Computed values

## HfMn4Al (F-43m, #216), iron-for-manganese substitution, 1 out of 16
r2SCAN results
remark: doubtful: two programs disagree under PBEsol
M_tot per cell: 8.391 Bohr magnetons

## Mg3S2Se(100) slab (Immm, #71), 9.3 Å thick layer
r2SCAN+SOC results
E_vac − E_VBM: 5.12 eV

## CsCaMnCl6 (C2, #5)
HSE06 results
lattice parameter a: 7.019 angstrom
lattice constant b: 11.35 angstrom
length of lattice vector c: 7.724 angstrom
ρ: 2.381 g/cm³
⟨dNN⟩: 2.547 angstrom
interaxial angle β in the conventional cell: 92.30 degrees

## TaW3Mo2N6 (P3m1), neutral N vacancy (site 6 of 6), 48-atom cell
HSE06 results
density of electronic states g(E) within roughly 0.4 eV on either side of the Fermi level: 0.470 states/eV per atom

## Ti11Sb5 (C2), neutral B interstitial, 32-atom cell, Sb-rich
r2SCAN results
formation energy: 1.40 eV

## NbW4S5Se5 (Cm, #8), 2D form, 2-layer-thick film
rVV10 results
cleaving energy: 0.51 J m-2

## LaSb, (110)-oriented slab, thickness ~15 Å, Y replacing the outermost La atoms
HSE06 results
density of electronic states g(E) within roughly 0.2 eV on either side of the Fermi level: 0.361 states/eV per atom

## In3Ga3As2Sb4 (P3m1), Al substituting for In (site 1 of 3), 1 in 9
HSE06 results
remark: doubtful: it includes the strain energy of another functional's geometry
substitutional energy: -0.34 eV

## MgPbSnS3(11-20) slab (P3m1, #156), 5.9 Å thick layer
HSE06 results
electron affinity (EA): 3.79 eV

## ScIn4GaN6 (P3, #143), aluminum-for-indium substitution (site 1 of 2), 1 out of 12
LDA results
remark: doubtful: it includes the strain energy of another functional's geometry
substitutional energy: -3.01 eV

## Sc3HfCu2 (P4/mmm), (110) surface, 4.5 Å film
PBEsol results
density of electronic states g(E) within roughly 0.2 eV on either side of the Fermi level: 1.177 states/eV per atom

## AuAg (P-6m2), (11-20) surface, 5.7 Å film
r2SCAN+rVV10 results
E_vac − EF: 4.59 eV

## SrPdTe (Fdd2, #43)
MACE-MPA-0 (machine-learned potential) results
volume per atom: 28.2 Å^3/atom

## YLuO3 (Cm), Ba substituting for Lu (site 2 of 3), 1 in 6
DD-r2SCANH results
calculated energy gap between occupied and unoccupied states: 3.198 eV
M_tot per cell: 1 Bohr magnetons
largest single-site spin moment (m_max): 0.578 Bohr magnetons

## ZrTa8Nb2, (001) film, about 7 Å thick (on the ordered crystal's own axes), with Hf for the outermost Ta
HSE06 results
density of electronic states g(E) within roughly 0.2 eV on either side of the Fermi level: 0.874 states/eV per atom

## LiGeSe2 (P-1, #2)
PBEsol results
calculated largest energy gap near the Fermi level: 1.092 eV
calculated energy gap between occupied and unoccupied states: 1.092 eV
measured: band gap 2.08 eV (UV-visible-NIR diffuse reflectance)

## Ti5C4O(001) slab (Immm, #71), 15.2 Å thick layer
PBEsol results
density of electronic states g(E) within roughly 0.2 eV on either side of the Fermi level: 0.274 states/eV per atom

## In2GaN3(10-10) slab (P-3m1, #164), 11.1 Å thick layer
PBEsol results
E_vac − EF: 5.08 eV

## HfAsP (P4/nmm), Sc substituting for Hf, 1 in 8
SCAN+rVV10 results
density of electronic states g(E) within roughly 0.4 eV on either side of the Fermi level: 0.313 states/eV per atom

## ordered HfAs0.5P0.5 (P6_3/mmc, #194), neutral arsenic-on-phosphorus antisite defect, 32-atom simulation cell, with respect to the elemental phases
SevenNet-l3i5 (machine-learned potential) results
formation energy: 0.74 eV

## GdPdAl, (10-10)-oriented slab, thickness ~12 Å, Sc replacing the outermost Gd atoms
PBEsol results
magnetic moment per atom: 1.59 μB per atom

## LuPb2(110) slab (I4/mmm, #139), 10.9 Å thick layer
HSE06 results
density of electronic states g(E) within roughly 0.2 eV on either side of the Fermi level: 0.694 states/eV per atom

## Ni5AlSe2 (I4/mmm, #139), 2D form, 2-layer-thick film
r2SCAN+rVV10 results
cleaving energy: 0.43 J m-2

## Zr4Co3RuSi4 (P-1)
SevenNet-l3i5 (machine-learned potential) results
isotropic aggregate VS: 3.147 km/s
Debye temperature derived from elastic moduli: 423.4 K

## RbCuO2(100) slab (Cmcm, #63), 9.7 Å thick layer
HISS results
remark: doubtful: it includes the strain energy of another functional's geometry
specific surface energy: 0.22 J m-2

## ScNiAl5 (P4/mmm, #123)
PET-OMat-S (machine-learned potential) results
volume per atom: 16.3 Å^3/atom

## Ba2SnTe3(001) slab (C2/c, #15), 18.1 Å thick layer
PBEsol results
electron affinity (EA): 2.50 eV

## RuPdP (F-43m, #216)
r2SCAN results
calculated bandgap energy: 0.00 eV

## Heusler HfPd2Al(110) slab (Fm-3m, #225), 4.5 Å thick layer
MGGAC results
E_vac − EF: 4.13 eV

## Tl6SePo2(100) slab (C2/m, #12), 8.9 Å thick layer
PBEsol results
remark: doubtful
E_vac − EF: 4.15 eV

## Ca5Ag4Zn (P4/mmm, #123)
BEEF-vdW results
remark: doubtful: it includes the strain energy of another functional's geometry
formation energy per atom: -0.31 eV per atom

## PbVAsO6(11-20) slab (P312, #149), 10.0 Å thick layer
LDA results
electron affinity (EA): 5.80 eV